Relaxed structures from a DFT study of interstitial Cl in ZrSiO4 (I41/amd)

They can include metastable forms and reference structures, such as a clean host or a free molecule. Learned potentials proposed many of the starting structures, and made any amorphous part.

A periodic cell (ClO64Si16Zr16, charge +3), relaxed in DD-RSH-CAM with forces of up to 0.12 eV/Å left:
97
Lattice="6.6226 -6.6226 5.988 6.6226 6.6226 5.988 -6.6226 -6.6226 5.988" pbc="T T T"
O -1.21 -1.876 2.646
O 1.191 -1.682 2.626
Si 0.004 -1.717 3.728
Zr 3.395 1.557 3.877
O 3.298 -2.886 4.136
O 3.288 -0.482 4.168
O 0.033 -2.892 4.83
O -0.008 -0.471 4.791
Zr 0.005 -4.973 5.225
Si 3.278 -1.701 5.225
O -4.557 -5.117 5.61
O 2.098 -4.954 5.612
O 4.534 -4.985 5.717
O -2.126 -4.926 5.683
O 2.122 1.606 5.699
O 4.54 1.598 5.699
O 2.093 -1.679 6.312
O 4.498 -1.687 6.281
Zr 6.535 -1.584 6.57
Si -3.365 -5.069 6.676
Si 3.263 -4.981 6.731
Zr 0.034 -1.672 6.711
Zr 6.639 4.804 6.694
Si 3.32 1.617 6.777
O -0.019 -6.176 7.122
O -0.011 -3.755 7.147
O 6.89 -3.634 7.05
O 6.628 2.788 7.115
O 6.691 -6.117 7.169
O 6.661 0.4 7.16
O -3.717 -3.738 7.683
O -3.301 -6.152 7.847
O 3.123 -6.186 7.804
O 3.268 -3.778 7.816
O 3.325 0.414 7.836
O 3.312 2.834 7.828
Zr -3.322 -8.298 8.198
Zr 3.268 -8.326 8.212
Si -0.039 -4.972 8.198
Si 7.951 -3.648 8.219
Zr 3.302 -1.675 8.234
Si 6.624 1.611 8.236
Cl 5.73 -6.097 8.394
O -1.234 -8.271 8.6
O 1.187 -8.282 8.609
O 5.449 -1.654 8.591
O -1.169 -1.638 8.641
O 1.228 -1.654 8.655
O 7.864 -2.07 8.756
O 5.461 -4.808 9.21
O 1.142 -4.974 9.315
O -1.249 -4.938 9.273
O 5.421 1.629 9.313
O 7.844 1.636 9.283
O 7.957 -4.718 9.384
Si -0.031 -8.279 9.661
Zr 3.161 -4.956 9.711
Si 0.036 -1.643 9.736
Zr 3.304 1.64 9.719
Zr 9.923 1.677 9.73
Si 6.533 -1.713 9.76
O 3.361 -7.071 10.116
O 3.311 -2.879 10.136
O 10.046 -2.887 10.1
O 3.34 -0.466 10.133
O 9.927 -0.463 10.117
O 3.236 -9.493 10.171
O -0.046 -9.475 10.739
O -0.047 -7.057 10.736
O 0.008 -2.886 10.785
O 6.489 -2.899 10.836
O 0.002 -0.462 10.836
O 6.674 -0.474 10.751
Zr -0.022 -11.572 11.164
Si 3.29 -8.263 11.223
Zr 0.003 -4.977 11.209
Si 3.312 -1.665 11.21
Si 9.957 -1.691 11.198
Zr 6.649 -4.971 11.288
O 2.095 -4.972 11.628
O 4.521 -4.975 11.582
O 8.725 -1.736 12.25
O 4.514 -8.302 12.307
O 2.093 -8.166 12.319
O 2.097 -1.671 12.282
O 4.51 -1.634 12.289
O 11.149 -1.643 12.302
Si 3.335 -4.942 12.68
Zr 6.615 -1.658 12.709
O 6.609 -6.185 13.129
O 6.616 -3.779 13.134
O 3.34 -6.143 13.78
O 3.32 -3.751 13.764
Zr 3.473 -8.127 14.204
Si 6.611 -4.982 14.214
O 5.404 -4.985 15.296
O 7.814 -4.977 15.288

A periodic cell (ClO64Si16Zr16, charge +2, net moment 1 μB), relaxed in DD-RSH-CAM:
97
Lattice="6.6226 -6.6226 5.988 6.6226 6.6226 5.988 -6.6226 -6.6226 5.988" pbc="T T T"
O -1.231 -1.819 2.643
O 1.188 -1.664 2.627
Si -0.018 -1.676 3.707
Zr 3.388 1.561 3.88
O 3.298 -2.881 4.144
O 3.293 -0.479 4.166
O 0.017 -2.868 4.811
O -0.009 -0.451 4.778
Zr 0.017 -4.961 5.226
Si 3.282 -1.696 5.226
O -4.513 -5.082 5.572
O 2.11 -4.959 5.641
O 4.528 -4.987 5.672
O -2.098 -4.926 5.695
O 2.12 1.6 5.691
O 4.537 1.595 5.698
O 2.096 -1.68 6.307
O 4.499 -1.683 6.284
Zr 6.538 -1.591 6.572
Si -3.35 -5.063 6.669
Si 3.302 -4.995 6.744
Zr 0.032 -1.674 6.681
Zr 6.627 4.857 6.679
Si 3.312 1.614 6.773
O 6.767 -6.267 6.9
O 6.909 -3.644 7.043
O -0.009 -6.181 7.127
O 0.001 -3.764 7.136
O 6.625 2.795 7.122
O 6.663 0.394 7.177
O -3.709 -3.735 7.683
O 3.159 -6.209 7.807
O -3.314 -6.148 7.839
O 3.314 -3.79 7.824
O 3.326 0.407 7.831
O 3.311 2.832 7.824
Zr -3.339 -8.293 8.2
Zr 3.293 -8.308 8.219
Cl 5.799 -5.803 8.216
Si -0.023 -4.974 8.201
Si 7.958 -3.643 8.219
Zr 3.307 -1.694 8.238
Si 6.625 1.621 8.239
O -1.238 -8.272 8.608
O 1.187 -8.289 8.615
O -1.174 -1.694 8.605
O 1.231 -1.703 8.618
O 5.452 -1.67 8.602
O 7.864 -2.064 8.754
O 1.152 -4.975 9.316
O -1.25 -4.938 9.263
O 5.418 1.636 9.312
O 7.836 1.648 9.304
O 7.958 -4.692 9.395
O 5.333 -4.827 9.544
Si -0.031 -8.288 9.666
Si 0.035 -1.694 9.69
Zr 3.314 1.643 9.709
Zr 3.216 -4.973 9.761
Si 6.538 -1.705 9.77
Zr 9.925 1.676 9.76
O 3.319 -7.077 10.14
O 3.292 -2.876 10.147
O 10.04 -2.889 10.098
O 3.344 -0.468 10.131
O 9.926 -0.473 10.122
O 3.247 -9.498 10.172
O -0.046 -9.48 10.746
O -0.049 -7.062 10.742
O 0.001 -0.482 10.723
O 6.674 -0.452 10.743
O 0.005 -2.901 10.773
O 6.522 -2.866 10.868
Zr 0.004 -11.627 11.148
Si 3.28 -8.273 11.228
Zr 0.005 -4.971 11.212
Si 3.312 -1.664 11.214
Si 9.95 -1.698 11.2
Zr 6.593 -4.973 11.278
O 2.075 -4.973 11.654
O 4.495 -4.98 11.706
O 4.504 -8.296 12.306
O 2.087 -8.182 12.328
O 2.101 -1.682 12.281
O 8.726 -1.73 12.256
O 11.147 -1.659 12.286
O 4.51 -1.634 12.295
Si 3.282 -4.943 12.738
Zr 6.621 -1.662 12.717
O 6.605 -6.205 13.135
O 6.611 -3.781 13.143
O 3.28 -6.151 13.823
O 3.274 -3.747 13.809
Zr 3.468 -8.132 14.208
Si 6.606 -4.994 14.207
O 5.395 -4.995 15.28
O 7.818 -4.987 15.272

A periodic cell (ClO64Si16Zr16, charge +1), relaxed in DD-RSH-CAM with forces of up to 0.17 eV/Å left:
97
Lattice="6.6226 -6.6226 5.988 6.6226 6.6226 5.988 -6.6226 -6.6226 5.988" pbc="T T T"
Cl 1.436 0.325 1.401
O 1.205 -1.924 2.694
O -1.198 -1.734 2.656
Si 0 -1.724 3.75
Zr 3.292 1.686 3.809
O 3.261 -0.455 4.087
O 3.348 -2.884 4.166
O 0.004 -0.457 4.761
O -0.022 -2.888 4.868
Zr 0.038 -4.976 5.233
Si 3.302 -1.641 5.212
O -4.418 -4.733 5.52
O 4.532 -4.972 5.647
O -2.021 -4.894 5.613
O 4.501 1.627 5.648
O 2.121 -4.987 5.651
O 2.099 1.636 5.669
O 2.097 -1.649 6.294
O 4.516 -1.622 6.286
Si -3.239 -4.844 6.63
Si 3.323 -4.97 6.732
Zr 0 -1.669 6.737
Zr 6.617 -1.649 6.724
Si 3.303 1.635 6.744
Zr 6.601 4.79 6.742
O -0.012 -6.179 7.148
O 6.599 -3.742 7.133
O 6.635 0.406 7.149
O 6.588 2.784 7.12
O -0.004 -3.757 7.181
O 6.275 -6.14 7.343
O -3.275 -6.229 7.56
O 3.324 -6.172 7.816
O -3.295 -3.789 7.837
O 3.297 -3.753 7.786
O 3.31 0.433 7.82
O 3.311 2.851 7.803
Zr -3.282 -8.442 8.218
Zr 3.318 -8.278 8.237
Si -0.032 -4.978 8.229
Zr 3.306 -1.666 8.226
Si 6.631 1.602 8.232
Si 6.5 -4.784 8.342
O -1.214 -8.291 8.64
O 1.209 -8.281 8.644
O 5.417 -1.666 8.649
O 7.834 -1.677 8.658
O -1.211 -1.632 8.679
O 1.206 -1.649 8.667
O -1.258 -5.012 9.292
O 1.164 -4.983 9.319
O 5.429 1.628 9.292
O 7.846 1.638 9.293
O 5.315 -4.821 9.39
O 7.722 -4.78 9.418
Si -0.001 -8.284 9.706
Zr 3.254 -4.97 9.738
Si 6.623 -1.653 9.734
Zr 9.929 1.616 9.749
Zr 3.34 1.671 9.692
Si 0.003 -1.642 9.751
O 3.353 -9.453 10.102
O 3.323 -2.881 10.101
O 3.308 -7.059 10.155
O 9.937 -2.881 10.17
O 3.295 -0.455 10.204
O 9.943 -0.466 10.161
O -0.017 -9.498 10.773
O -0.005 -7.085 10.79
O -0.034 -2.888 10.798
O 6.608 -2.835 10.842
O 6.63 -0.437 10.797
O 0.039 -0.461 10.877
Zr -0.011 -11.545 11.146
Si 3.315 -8.279 11.217
Zr -0.016 -5.01 11.205
Si 3.326 -1.718 11.22
Si 9.938 -1.668 11.24
Zr 6.582 -4.956 11.262
O 2.074 -4.986 11.661
O 4.491 -5.002 11.668
O 2.097 -8.305 12.287
O 4.511 -8.296 12.312
O 2.14 -1.93 12.296
O 4.536 -1.727 12.298
O 8.734 -1.655 12.31
O 11.152 -1.692 12.307
Si 3.289 -5.026 12.728
Zr 6.629 -1.656 12.709
O 6.61 -6.191 13.132
O 6.612 -3.773 13.148
O 3.283 -6.225 13.805
O 3.345 -3.843 13.836
Zr 3.312 -8.285 14.225
Si 6.62 -4.989 14.207
O 5.423 -4.997 15.304
O 7.822 -4.988 15.283

A periodic cell (ClO64Si16Zr16, net moment 1 μB), relaxed in DD-RSH-CAM with forces of up to 0.22 eV/Å left:
97
Lattice="6.6226 -6.6226 5.988 6.6226 6.6226 5.988 -6.6226 -6.6226 5.988" pbc="T T T"
O 1.213 -1.652 2.649
O -1.199 -1.646 2.651
Si 0.012 -1.645 3.728
Zr 3.311 1.695 3.731
O 3.314 -2.847 4.147
O 3.295 -0.42 4.153
O 0 -2.847 4.813
O 0.021 -0.433 4.8
Zr 0.02 -4.936 5.235
Si 3.305 -1.636 5.21
O -4.504 -4.962 5.644
O 4.543 -4.964 5.629
O 4.524 1.672 5.646
O -2.094 -4.936 5.659
O 2.125 -4.932 5.665
O 2.104 1.69 5.654
O 2.112 -1.633 6.305
O 4.517 -1.618 6.281
Si -3.306 -4.935 6.734
Si 3.353 -4.942 6.724
Zr -0.046 -1.591 6.718
Zr 6.62 -1.635 6.734
Si 3.316 1.696 6.714
Zr 6.623 4.995 6.714
O -0.002 -6.14 7.107
O 6.62 0.479 7.148
O 6.648 2.891 7.119
O 6.65 -6.162 7.151
O 0.037 -3.717 7.205
O 6.627 -3.745 7.153
O 3.352 -6.161 7.801
O -3.334 -6.115 7.839
O -3.322 -3.717 7.795
O 3.433 -3.737 7.785
O 3.319 0.484 7.785
O 3.324 2.891 7.796
Zr 3.315 -1.566 8.118
Zr 3.321 -8.275 8.208
Zr -3.294 -8.233 8.246
Si -0.003 -4.978 8.225
Si 6.649 -4.957 8.223
Si 6.633 1.694 8.217
O 1.014 -1.329 8.53
O -1.329 -1.582 8.63
O 5.41 -1.606 8.601
O 7.807 -1.636 8.641
O -1.195 -8.252 8.693
O 1.223 -8.25 8.663
O 1.17 -5.186 9.306
O -1.224 -4.955 9.289
O 5.449 -5.001 9.308
O 7.845 -4.927 9.305
O 5.419 1.699 9.288
O 7.839 1.702 9.296
Si 0.017 -8.26 9.743
Zr 3.397 -5.076 9.73
Si 6.597 -1.623 9.716
Si -0.125 -1.547 9.693
Zr 3.323 1.671 9.724
Zr 9.946 1.672 9.715
Cl 2.145 -2.927 9.907
O 3.307 -9.5 10.144
O 3.31 -7.108 10.119
O 3.375 -0.454 10.126
O 9.911 -2.836 10.153
O 9.911 -0.415 10.161
O 4.129 -2.904 10.61
O 0.023 -9.475 10.808
O -0.017 -7.07 10.839
O -0.213 -2.786 10.767
O 6.642 -2.822 10.805
O -0.026 -0.396 10.819
O 6.619 -0.405 10.773
Zr 0.011 -11.559 11.216
Si 3.299 -8.297 11.218
Zr -0.014 -4.98 11.207
Zr 6.628 -4.939 11.223
Si 9.931 -1.626 11.224
Si 3.461 -1.553 11.313
O 2.114 -5.019 11.649
O 4.541 -5.155 11.659
O 2.088 -8.266 12.284
O 4.502 -8.268 12.281
O 2.189 -1.596 12.328
O 8.732 -1.626 12.309
O 11.133 -1.619 12.31
O 4.588 -1.369 12.445
Si 3.327 -4.988 12.717
Zr 6.651 -1.611 12.743
O 6.605 -6.096 13.082
O 6.612 -3.703 13.142
O 3.279 -6.163 13.827
O 3.369 -3.741 13.752
Zr 3.261 -8.253 14.216
Si 6.63 -4.926 14.201
O 5.428 -4.953 15.281
O 7.847 -4.936 15.271

A periodic cell (ClO64Si16Zr16, charge -1), relaxed in DD-RSH-CAM with forces of up to 0.18 eV/Å left:
97
Lattice="6.6226 -6.6226 5.988 6.6226 6.6226 5.988 -6.6226 -6.6226 5.988" pbc="T T T"
O 1.213 -1.65 2.661
O -1.201 -1.626 2.657
Si 0 -1.637 3.73
Zr 3.314 1.641 3.73
O 3.393 -2.815 4.101
O 3.317 -0.433 4.15
O -0.04 -2.83 4.819
O 0.025 -0.429 4.804
Zr 0.031 -4.93 5.241
Si 3.338 -1.643 5.224
O 4.495 -4.951 5.648
O -2.097 -4.945 5.646
O -4.516 -4.965 5.653
O 2.106 1.632 5.682
O 4.527 1.654 5.654
O 2.104 -4.308 5.792
O 2.135 -1.604 6.302
O 4.551 -1.647 6.284
Si -3.301 -4.963 6.721
Si 3.291 -4.825 6.742
Zr 0.041 -1.673 6.709
Zr 6.65 -1.643 6.744
Si 3.328 1.649 6.74
Zr 6.633 4.982 6.72
O 0.026 -6.186 7.149
O 6.625 -6.167 7.137
O -0.062 -3.773 7.143
O 6.642 -3.761 7.146
O 6.597 2.893 7.112
O 6.634 0.481 7.166
O -3.299 -6.178 7.789
O 3.237 -6.11 7.754
O -3.298 -3.764 7.799
O 3.346 0.438 7.812
O 3.45 -3.711 7.903
O 3.377 2.824 7.853
Zr -3.304 -8.276 8.225
Zr 3.316 -8.295 8.201
Si -0.002 -4.973 8.222
Si 6.632 -4.966 8.224
Zr 3.335 -1.638 8.233
Si 6.626 1.715 8.219
O -1.085 -1.772 8.531
O -1.184 -8.265 8.641
O 1.217 -8.27 8.645
O 5.413 -1.72 8.59
O 1.273 -1.665 8.655
O 7.817 -1.611 8.682
O -1.203 -4.992 9.304
O 5.435 -4.986 9.31
O 7.844 -4.979 9.294
O 1.211 -4.931 9.294
O 5.43 1.69 9.305
O 7.836 1.855 9.263
Si 0.018 -8.269 9.727
Zr 3.326 -4.957 9.718
Si 0.035 -1.662 9.697
Si 6.561 -1.666 9.724
Zr 3.345 1.66 9.731
Zr 9.976 1.709 9.726
O 10.558 -0.693 9.993
O 3.314 -9.473 10.146
O 3.306 -7.052 10.13
O 9.898 -2.944 10.144
O 3.336 -2.866 10.184
O 3.327 -0.446 10.161
O 0.02 -9.481 10.798
O 0.02 -7.057 10.8
O -0.002 -2.856 10.785
O 6.647 -2.885 10.796
O 6.199 -0.519 10.795
O 0.042 -0.441 10.765
Cl 8.575 0.055 10.982
Zr 0.007 -11.586 11.215
Si 3.312 -8.257 11.213
Zr 0.003 -4.955 11.215
Zr 6.636 -4.976 11.228
Si 3.323 -1.652 11.238
Si 10.014 -1.715 11.201
O 2.104 -4.961 11.648
O 4.526 -4.99 11.651
O 2.105 -8.262 12.29
O 4.527 -8.244 12.283
O 11.18 -1.667 12.33
O 2.099 -1.64 12.295
O 8.829 -1.978 12.383
O 4.497 -1.705 12.355
Si 3.313 -4.974 12.724
Zr 6.607 -1.684 12.72
O 6.613 -3.765 13.14
O 6.634 -6.183 13.151
O 3.293 -6.164 13.822
O 3.333 -3.754 13.785
Zr 3.407 -8.295 14.222
Si 6.643 -4.97 14.216
O 7.854 -4.96 15.284
O 5.442 -4.937 15.296

A periodic cell (ClO64Si16Zr16, charge -2, net moment 1 μB), relaxed in DD-RSH-CAM with forces of up to 0.14 eV/Å left:
97
Lattice="6.6226 -6.6226 5.988 6.6226 6.6226 5.988 -6.6226 -6.6226 5.988" pbc="T T T"
O -1.219 -1.708 2.676
O 1.19 -1.694 2.685
Si -0.012 -1.674 3.746
Zr 3.37 1.665 3.729
O 3.284 -2.849 4.185
O 3.284 -0.426 4.185
O -0.007 -2.868 4.842
O -0.037 -0.458 4.82
Zr 0.004 -4.97 5.244
Si 3.294 -1.641 5.245
O -4.353 -4.441 5.512
O 4.478 -4.896 5.612
O -2.057 -4.978 5.65
O 2.079 -4.968 5.675
O 2.087 1.661 5.672
O 4.513 1.652 5.676
O 2.087 -1.643 6.329
O 4.51 -1.634 6.319
Cl -4.82 -6.461 6.742
Si 3.312 -4.95 6.724
Si -3.272 -4.915 6.743
Zr -0.012 -1.654 6.744
Zr 6.622 -1.654 6.727
Si 3.297 1.654 6.743
Zr 6.611 4.968 6.744
O 0.026 -6.168 7.194
O -0.012 -3.753 7.17
O 6.642 -3.76 7.184
O 6.63 0.428 7.172
O 6.592 2.834 7.159
O 6.077 -6.157 7.26
O 3.291 -6.151 7.813
O -3.335 -3.7 7.837
O 3.315 -3.738 7.788
O 3.305 0.444 7.813
O 3.294 2.87 7.81
O -2.801 -5.996 7.974
Zr 3.331 -8.251 8.223
Zr -3.309 -8.224 8.193
Zr 3.303 -1.638 8.246
Si 6.621 1.642 8.242
Si 6.526 -4.983 8.253
Si 0.015 -4.948 8.259
O -1.175 -8.281 8.647
O -1.226 -1.652 8.645
O 1.231 -8.268 8.676
O 1.185 -1.68 8.666
O 5.416 -1.637 8.655
O 7.825 -1.646 8.661
O 7.787 -5.034 9.292
O 1.247 -4.94 9.308
O 5.416 1.647 9.314
O 7.83 1.655 9.313
O -1.123 -4.857 9.405
O 5.391 -4.858 9.398
Si 0.01 -8.257 9.737
Zr 3.312 -4.954 9.739
Si -0.031 -1.655 9.739
Si 6.617 -1.648 9.737
Zr 9.957 1.691 9.735
Zr 3.309 1.727 9.757
O 3.409 -9.389 10.069
O 3.407 -2.875 10.076
O 3.327 -7.018 10.166
O 9.911 -2.85 10.16
O 3.232 -0.479 10.183
O 9.921 -0.437 10.162
O -0.014 -9.442 10.828
O -0.003 -7.036 10.798
O -0.064 -2.862 10.81
O 6.63 -2.85 10.819
O -0.054 -0.454 10.801
O 6.62 -0.44 10.814
Si 3.317 -8.251 11.215
Zr 6.627 -4.963 11.23
Si 3.284 -1.739 11.221
Si 9.907 -1.646 11.233
Zr 0.043 -11.576 11.28
Zr 0.016 -4.936 11.253
O 2.114 -4.976 11.663
O 4.528 -4.95 11.686
O 2.11 -2.188 12.216
O 4.514 -8.279 12.303
O 2.098 -8.239 12.28
O 11.1 -1.675 12.316
O 4.506 -1.623 12.289
O 8.694 -1.634 12.303
Zr 6.611 -1.645 12.747
Si 3.316 -4.954 12.751
O 6.623 -6.179 13.146
O 6.633 -3.756 13.156
O 3.299 -6.188 13.798
O 3.37 -3.787 13.862
Zr 3.296 -8.26 14.228
Si 6.625 -4.972 14.23
O 5.418 -4.981 15.291
O 7.84 -4.984 15.29

A periodic cell (ClO64Si16Zr16, charge +5), relaxed in HSE06 with forces of up to 0.28 eV/Å left:
97
Lattice="6.6226 -6.6226 5.988 6.6226 6.6226 5.988 -6.6226 -6.6226 5.988" pbc="T T T"
O -1.226 -1.873 2.637
O 1.185 -1.675 2.607
Si 0.005 -1.727 3.722
Zr 3.387 1.559 3.847
O 3.242 -2.897 4.14
O 3.29 -0.475 4.166
O -0.061 -0.384 4.654
O 0.053 -2.875 4.851
Zr 0.012 -4.979 5.24
Si 3.262 -1.698 5.225
O -4.559 -5.156 5.637
O 4.606 -4.781 5.629
O 2.14 -5.064 5.685
O -2.104 -4.911 5.693
O 2.126 1.593 5.688
O 4.547 1.583 5.687
O 2.07 -1.652 6.319
O 4.489 -1.737 6.286
Si 3.374 -4.781 6.637
Zr 6.539 -1.6 6.576
Si -3.345 -5.068 6.69
Zr 0.019 -1.687 6.737
Zr 6.636 4.751 6.712
Si 3.332 1.57 6.762
O 6.877 -3.691 7.021
O -0.023 -6.184 7.117
O 6.619 2.766 7.129
O 0.013 -3.752 7.162
O 6.663 0.368 7.18
O 6.275 -6.188 7.324
O 3.824 -6.16 7.719
O -3.712 -3.737 7.698
O 3.347 0.384 7.837
O 3.317 2.783 7.834
O -3.29 -6.151 7.869
O 3.18 -3.788 7.864
Zr 3.259 -8.496 8.205
Zr -3.318 -8.287 8.218
Si -0.041 -4.982 8.203
Si 7.929 -3.672 8.211
Zr 3.288 -1.646 8.242
Si 6.64 1.584 8.256
Cl 5.315 -6.093 8.409
O -1.227 -8.273 8.601
O 1.218 -8.229 8.597
O 5.419 -1.682 8.585
O 7.844 -2.071 8.722
O -1.178 -1.646 8.65
O 1.228 -1.622 8.678
O 5.292 -4.758 9.014
O 1.17 -5.058 9.302
O -1.247 -4.927 9.287
O 5.427 1.626 9.333
O 7.864 1.634 9.315
O 7.894 -4.769 9.363
Si -0.012 -8.252 9.653
Zr 3.341 1.615 9.746
Zr 9.948 1.672 9.693
Si 6.518 -1.717 9.751
Si 0.026 -1.631 9.764
Zr 3.086 -4.855 9.871
O 3.348 -7.034 10.06
O 9.998 -2.904 10.09
O 9.962 -0.457 10.123
O 3.352 -0.444 10.14
O 3.232 -9.501 10.165
O 3.296 -2.855 10.176
O 0.01 -9.469 10.716
O -0.06 -7.048 10.752
O 0.034 -2.909 10.785
O 6.473 -2.93 10.812
O 6.678 -0.476 10.751
O -0.024 -0.446 10.886
Zr 0.043 -11.529 11.096
Si 3.292 -8.233 11.199
Zr -0.029 -4.995 11.229
Si 9.959 -1.7 11.192
Si 3.306 -1.623 11.242
Zr 6.693 -4.972 11.294
O 4.522 -4.968 11.577
O 2.078 -4.941 11.686
O 4.526 -8.273 12.287
O 2.09 -8.157 12.303
O 8.741 -1.699 12.283
O 11.157 -1.738 12.299
O 2.083 -1.634 12.306
O 4.519 -1.615 12.306
Si 3.357 -4.937 12.713
Zr 6.601 -1.655 12.699
O 6.634 -6.196 13.1
O 6.664 -3.768 13.127
O 3.348 -6.151 13.793
O 3.353 -3.737 13.785
Zr 3.464 -8.141 14.197
Si 6.644 -4.989 14.191
O 5.429 -4.996 15.265
O 7.857 -4.984 15.272

A periodic cell (ClO64Si16Zr16, charge -3), relaxed in HSE06 with forces of up to 0.14 eV/Å left:
97
Lattice="6.6226 -6.6226 5.988 6.6226 6.6226 5.988 -6.6226 -6.6226 5.988" pbc="T T T"
O -1.225 -1.707 2.686
O 1.212 -1.675 2.702
Si -0.004 -1.671 3.746
Zr 3.377 1.656 3.726
O 3.273 -2.866 4.199
O 3.282 -0.415 4.199
O -0.002 -2.874 4.844
O -0.037 -0.448 4.824
Zr -0.004 -4.972 5.246
Si 3.292 -1.645 5.245
O -4.37 -4.392 5.501
O 4.485 -4.899 5.608
O -2.06 -4.977 5.651
O 2.068 -4.967 5.689
O 2.08 1.662 5.674
O 4.523 1.65 5.678
O 2.078 -1.641 6.332
O 4.514 -1.632 6.322
Cl -4.799 -6.444 6.743
Si -3.296 -4.939 6.744
Si 3.318 -4.948 6.724
Zr -0.014 -1.656 6.742
Zr 6.622 -1.667 6.724
Si 3.299 1.656 6.743
Zr 6.59 4.945 6.745
O 0.027 -6.172 7.196
O 6.064 -6.16 7.243
O -0.018 -3.744 7.173
O 6.645 -3.747 7.2
O 6.625 0.394 7.184
O 6.613 2.804 7.162
O 3.284 -6.151 7.82
O -3.333 -3.703 7.837
O 3.325 -3.727 7.789
O 3.305 0.437 7.811
O 3.293 2.88 7.807
O -2.748 -6.015 7.986
Zr -3.31 -8.204 8.181
Zr 3.337 -8.248 8.213
Si 6.539 -4.999 8.246
Zr 3.304 -1.634 8.245
Si 6.623 1.619 8.249
Si 0.011 -4.946 8.263
O -1.176 -8.286 8.645
O -1.231 -1.646 8.643
O 1.246 -8.267 8.679
O 1.194 -1.681 8.661
O 7.83 -1.656 8.663
O 5.403 -1.64 8.659
O 7.805 -5.045 9.293
O 1.257 -4.934 9.304
O 5.405 1.642 9.317
O 7.836 1.634 9.325
O 5.395 -4.862 9.396
O -1.122 -4.838 9.418
Si 0.012 -8.253 9.737
Zr 3.318 -4.949 9.739
Si 6.613 -1.653 9.737
Si -0.027 -1.647 9.741
Zr 9.961 1.695 9.735
Zr 3.301 1.735 9.76
O 3.427 -9.389 10.057
O 3.404 -2.872 10.078
O 9.9 -0.431 10.15
O 3.332 -7.009 10.171
O 9.908 -2.86 10.157
O 3.22 -0.461 10.182
O -0.02 -9.441 10.829
O -0.002 -7.019 10.794
O -0.064 -2.868 10.8
O 6.626 -2.863 10.815
O -0.032 -0.431 10.786
O 6.611 -0.436 10.812
Si 3.32 -8.254 11.211
Zr 6.63 -4.963 11.231
Si 3.267 -1.727 11.228
Si 9.885 -1.643 11.226
Zr 0.062 -11.574 11.292
Zr 0.019 -4.929 11.265
O 2.115 -4.982 11.655
O 4.54 -4.94 11.686
O 2.106 -2.203 12.231
O 4.522 -8.284 12.301
O 2.093 -8.238 12.277
O 11.069 -1.652 12.313
O 4.518 -1.62 12.274
O 8.661 -1.64 12.291
Si 3.318 -4.948 12.751
Zr 6.597 -1.646 12.75
O 6.625 -6.188 13.144
O 6.634 -3.752 13.152
O 3.3 -6.198 13.786
O 3.368 -3.78 13.865
Zr 3.293 -8.269 14.224
Si 6.621 -4.974 14.23
O 5.401 -4.993 15.276
O 7.852 -4.984 15.275

A periodic cell (ClO64Si16Zr16, charge -1), relaxed in HSE06 with forces of up to 0.22 eV/Å left:
97
Lattice="6.6226 -6.6226 5.988 6.6226 6.6226 5.988 -6.6226 -6.6226 5.988" pbc="T T T"
O 1.233 -1.664 2.643
O -1.202 -1.653 2.661
Si 0.022 -1.654 3.728
Zr 3.305 1.669 3.741
O 3.319 -2.871 4.16
O 3.283 -0.435 4.166
O 0.016 -2.865 4.809
O 0.042 -0.433 4.799
Zr 0.014 -4.941 5.246
Si 3.303 -1.656 5.239
O -4.517 -4.963 5.64
O 4.556 -4.996 5.617
O -2.095 -4.945 5.65
O 2.127 -4.955 5.668
O 4.518 1.641 5.652
O 2.085 1.663 5.667
O 2.105 -1.683 6.338
O 4.525 -1.633 6.304
Si -3.309 -4.958 6.727
Si 3.369 -4.962 6.722
Zr -0.014 -1.565 6.74
Zr 6.622 -1.645 6.73
Si 3.308 1.675 6.731
Zr 6.609 4.973 6.702
O -0.067 -6.176 7.09
O 6.66 -6.175 7.148
O 6.639 0.469 7.142
O 6.631 2.88 7.148
O 0.06 -3.757 7.189
O 6.623 -3.746 7.151
O -3.335 -6.163 7.815
O 3.344 -6.163 7.811
O -3.323 -3.74 7.799
O 3.506 -3.746 7.771
O 3.344 0.468 7.812
O 3.32 2.895 7.798
Zr -3.302 -8.266 8.219
Zr 3.314 -8.245 8.234
Si -0.002 -5.025 8.227
Si 6.642 -4.966 8.222
Zr 3.34 -1.618 8.239
Si 6.633 1.674 8.231
O 0.994 -1.014 8.496
O -1.277 -1.692 8.638
O 7.85 -1.652 8.64
O 5.449 -1.561 8.59
O -1.218 -8.253 8.684
O 1.215 -8.264 8.662
O 1.156 -5.407 9.294
O 5.44 -5.016 9.308
O -1.23 -4.936 9.297
O 7.856 -4.937 9.298
O 5.413 1.677 9.302
O 7.852 1.677 9.304
Cl 1.703 -3.011 9.506
Si 0.002 -8.263 9.741
Zr 3.342 -4.937 9.731
Si -0.043 -1.583 9.702
Si 6.629 -1.628 9.712
Zr 3.315 1.661 9.72
Zr 9.948 1.658 9.719
O 3.312 -9.49 10.142
O 3.336 -7.057 10.137
O 3.316 -0.462 10.141
O 9.936 -0.435 10.141
O 9.913 -2.867 10.173
O 3.978 -2.871 10.274
O 0.014 -9.495 10.799
O 6.675 -2.837 10.795
O -0.001 -0.41 10.836
O 6.63 -0.408 10.775
O -0.058 -7.083 10.859
O -0.346 -2.771 10.886
Zr 0.017 -11.581 11.209
Si 3.315 -8.27 11.212
Zr -0.026 -4.97 11.218
Zr 6.602 -4.928 11.198
Si 3.445 -1.68 11.229
Si 9.931 -1.637 11.233
O 4.51 -5.034 11.631
O 2.084 -4.937 11.64
O 2.153 -1.745 12.242
O 2.093 -8.265 12.281
O 4.522 -8.271 12.29
O 8.71 -1.619 12.303
O 11.11 -1.579 12.349
O 4.566 -1.509 12.391
Si 3.306 -4.969 12.712
Zr 6.638 -1.63 12.723
O 6.493 -6.063 13.02
O 6.61 -3.691 13.145
O 3.283 -6.179 13.795
O 3.356 -3.75 13.786
Zr 3.301 -8.277 14.209
Si 6.616 -4.938 14.188
O 5.417 -4.975 15.28
O 7.846 -4.921 15.255
